| compound | symmetry | system | method | volume [A^3/atom] | measured |
|---|---|---|---|---|---|
| HfCaNa2Te4 | P2/m, no. 10 | -2.4% biaxial strain in the (001) plane | PET-OMAD-S (machine-learned potential) | 28.8 | - |
| ThCdK2Te3S | Pm, no. 6 | - | PET-MAD-S 1.6+D3(BJ) (machine-learned potential) | 34.8 | - |
| RuCa4 | Pm-3m, no. 221 | - | PET-OMat-S (machine-learned potential) | 34.9 | - |
| WYB4 | P6/mmm, no. 191 | - | MS1 | 10.0 | - |
| ZnAuY4 | P4/mmm, no. 123 | - | PBEsol | 25.5 | - |
| hcp Al | P63/mmc | - | HSE06 | 16.4 | Al (Fm-3m): volume = 16.60 Å³/atom (diffraction) |
| MgCd2InPd6Si2 | R3m | - | r2SCAN | 16.4 | - |
| Cu2AgAsTe4 | I-42m, no. 121 | - | HSE06 | 28.2 | - |
| ZnHg2Cd2Se5 | Cm, no. 8 | -1.5% biaxial strain in the (001) plane | LDA | 26.4 | - |
| Al3Ta2Si | Fmmm, no. 69 | - | optB88-vdW | 20.4 | - |
| Al4GaInTe6 | Cm, no. 8 | - | r2SCAN+D3(BJ) | 32.2 | - |
| Sc4PSb3 | Cmmm | - | r2SCAN | 23.8 | - |
| Pb2Sn2S3Se | Cm, no. 8 | - | HSE06 | 26.8 | - |
| Be3CdS3Se | Pmm2, no. 25 | -3% uniaxial strain along [100] | TM | 16.9 | - |
| GaS2 | P1, no. 1 | - | LDA | 20.4 | - |
| AlGa2In | R-3m, no. 166 | - | mBEEF | 19.6 | - |